ilmenite NbLiO₃ by DFT (PBEsol) -> average volume per atom 11.0 A^3/atom; vs observed: volume 11.26 Å³/atom (diffraction)
Cd₃Ni₄Si₃ (Pm), biaxially strained by +2.4% in the (100) plane by SevenNet-l3i5 (machine-learned potential) -> average volume per atom 15.4 A^3/atom